DFT results

## orthorhombic calcium tantalum nitride Ca3TaN3 [Cmcm]
HSE results
calculated electronic band gap: 1.22 eV

## rhombohedral Li4NaNBr2 [R-3m], (11-20) face, 7.6 Å thick film
LDA results
calculated electronic band gap: 1.19 eV

## La6InSn2 [P-62m], (10-10) surface, 15.0 Å film
HSE results
calculated electronic band gap: 0.00 eV

## cubic cerium tin sulfide CeSn3S8 [Pm-3m]
HSE results
calculated electronic band gap: 0.00 eV

## tetragonal Ti-Rh compound Ti2Rh [I4/mmm], (001) face, 4.8 Å thick film
HSE results
calculated electronic band gap: 0.00 eV
experiment: bulk Ti2Rh (phase not stated): band gap 0 eV (a metal, no gap)

## rhombohedral silver tin antimonide AgSn2Sb [R-3m], (11-20) face, 8.4 Å thick film
GGA-PBEsol results
calculated electronic band gap: 0.00 eV

## tetragonal sodium silver chloride NaAg2Cl3 [I4/mmm]
HSE results
calculated electronic band gap: 2.89 eV

## Ta-Pd-Cu compound TaPd6Cu5, (010)-oriented film, film thickness ca. 12 Å, Miller indices {110} in the underlying tetragonal lattice, Ag substitution at the outermost Cu positions
HISS results
calculated electronic band gap: 0.00 eV

## monoclinic rhodium niobium oxide RhNbO4 [P2/c], (010) face, 5.7 Å thick film
HSE results
calculated electronic band gap: 2.68 eV

## hcp Ba [P63/mmc], (0001) surface, 3.6 Å film
HSE results
calculated electronic band gap: 0.00 eV
experiment: bulk Ba (bcc, Im-3m): band gap 0 eV (a metal, no gap)

## tetragonal Cs2GeCl4Br2 [I4/mmm], (100) face, 11.1 Å thick film
HSE results
calculated electronic band gap: 3.14 eV

## Nb3Au [P4/mmm], (110) surface, 11.9 Å film
HISS results
calculated electronic band gap: 0.00 eV
experiment: bulk Nb3Au (Pm-3n): band gap 0 eV (a metal, no gap)